## Mo9Ge (space group P21/c)
r2SCAN meta-GGA results
formation energy per atom: -0.01 eV per atom

## TiMoC2 (space group R-3m)
r2SCAN meta-GGA results
formation energy per atom: -0.52 eV per atom

## Gd3O4 (space group P-3m1)
r2SCAN meta-GGA results
formation energy per atom: -3.51 eV per atom

## Cu2Mg4V2O11 (space group C2/m)
HSE06 hybrid DFT results
formation energy per atom: -2.12 eV per atom

## Mg4InPSe4 (space group I4/mmm)
r2SCAN+rVV10 results
formation energy per atom: -1.04 eV per atom

## SbTe3 (space group C2)
r2SCAN+rVV10 results
formation energy per atom: -0.08 eV per atom

## Na2OsF7 (space group P-1)
r2SCAN meta-GGA results
formation energy per atom: -2.43 eV per atom

## YW2O6 (space group C2/m)
r2SCAN+U results
formation energy per atom: -2.51 eV per atom

## aluminum phosphate (space group Fd-3m)
r2SCAN meta-GGA results
formation energy per atom: -2.58 eV per atom
expt.: AlPO4 (P3221): formation enthalpy -1734 kJ/mol (298.15 K, HF solution calorimetry of Juza et al.)

## Be3SiB2 (space group Pnma)
r2SCAN meta-GGA results
formation energy per atom: -0.03 eV per atom

## Cu5ScO4 (space group Pbcn)
r2SCAN meta-GGA results
formation energy per atom: -1.30 eV per atom

## CaMg3Cd2Bi2Sb2 (space group P2/m)
r2SCAN meta-GGA results
formation energy per atom: -0.46 eV per atom